Crystal	Space group	System	Theory	Aqueous decomposition free energy ΔG_pbx at 1.23 V and pH 7 [eV atom⁻¹]	Fraction of non-O, non-H atoms dissolved or released as gas at pH 7 and 1.23 V [%]	Volume ratio of oxygen-containing solid products to the parent phase at pH 7 and 1.23 V
Sc4CSb2	No. 139	pH: 7	a Pourbaix diagram (r2SCAN, with tabulated energies of ions and oxides)	6.48	14	1.3